tetragonal Y2PdCdSn4 [P4/mmm] by PBE (remark: doubtful: it includes the strain energy of another functional's geometry) → E_f -0.51 eV/atom
Sc2InGaO6 [R3], R3 order with 62% unlike pairs by PBE → V/N 11.8 A^3/atom
tetragonal SnF4 [I4/mmm] by HSEsol → computed band gap 5.09 eV
pyrite-type SiP2 by PBEsol → B_0 120 GPa [experiment: SiP2 (phase not stated): bulk modulus 128.4 GPa (298 K)]
orthorhombic FeCo7 [Cmm2], +1% uniaxial strain along [010] by PBE → V/N 11.0 A^3/atom
orthorhombic ordered WGe0.2Si1.8 [Imm2], -3.6% uniaxial strain along [010] by PBEsol → cell length a 3.250 Å, length of lattice vector b 15.52 Å, length of lattice vector c 7.905 Å, theoretical density 10.37 g/cm³, average nearest-neighbor distance 2.588 Å, shortest W nearest-neighbour distance 2.571 Å
orthorhombic CoNiAl2 [Cmmm] by PBEsol → electronic density of states near the Fermi level (within about 0.2 eV) 0.632 states/eV per atom, Voigt–Reuss–Hill shear modulus 77.12 GPa, modulus of elasticity (Hill average) 202.8 GPa, Poisson's ratio (Voigt–Reuss–Hill average) 0.315, polycrystalline P-wave velocity 6.792 km/s, isotropic aggregate V_S 3.530 km/s
hexagonal SiS2 [P6222] by r²SCAN → V/N 26.3 A^3/atom [experiment: SiS2 (I-42d): volume 21.34 Å³/atom (diffraction)]